* SrSnH6 (R-3, No. 148): r2SCAN-L volume per atom 11 Å^3/atom
* In2GaP2As (I-4m2, No. 119): MACE-MPA-0 (machine-learned potential) volume per atom 26 Å^3/atom
* HfTaW2Si2 (Fmm2, No. 42): PBEsol volume per atom 15 Å^3/atom
* ordered Sn0.5Ge0.25Si0.25 (Ama2, No. 40): PBEsol volume per atom 28 Å^3/atom
* ordered AlP0.25Sb0.75 (Cm, No. 8): PBEsol volume per atom 27 Å^3/atom
* In3Se2S2 (Imma): rMS-RPBEl volume per atom 27 Å^3/atom
* FeCoPt4Ni3 (Cm): PET-OMat-S (machine-learned potential) volume per atom 13 Å^3/atom
* V3S4 (C2/m): PBEsol volume per atom 15 Å^3/atom [expt.: volume 15.62 Å³/atom (diffraction)]
* SrPbHf2O6 (Cm, No. 8): r2SCAN volume per atom 15 Å^3/atom
* Ga2AlAsTe3 (Cm): r2SCAN volume per atom 29 Å^3/atom
* ordered K0.5Na0.5CaBr3 (R3, No. 146): PBEsol+D3 volume per atom 31 Å^3/atom
* Li2CdSiTe2Se2 (C2): PET-OMAD-S (machine-learned potential) volume per atom 26 Å^3/atom
* LaPdCuSn2 (P21/m): PBEsol volume per atom 22 Å^3/atom
* NbAu (P4/mmm, No. 123): r2SCAN volume per atom 17 Å^3/atom
* Ti2PdSi2 (P4/mbm): LDA volume per atom 14 Å^3/atom
* LaGa3Al4O12 (Cm, No. 8): PBEsol volume per atom 11 Å^3/atom